Calculated properties

Formula	Symmetry	Functional	Average volume per atom [Å³ per atom]	experimental value
monoclinic SnCdCu2TeSe3	Cm	HSE06+D3	24.9	-
orthorhombic Lu2GdH3O3	Pnma	DFT (r2SCAN)	12.1	-
rhombohedral Hf3LiN4	R-3m	DFT (r2SCAN)	11.5	-
tetragonal Ba3O5C	I4/mcm	DFT (r2SCAN)	15.4	-
tetragonal Sc2La2Si2B	I4/mmm	DFT (r2SCAN)	23.8	-
hexagonal Be2Sc	P6/mmm	DFT (r2SCAN)	13.8	-
hexagonal Mo2Ga3S7	P-6	DFT (r2SCAN)	21.8	-
monoclinic V3ZnO8	C2/m	r2SCAN+U	12.3	V3ZnO8 (Iba2): volume = 12.44 Å³/atom (diffraction)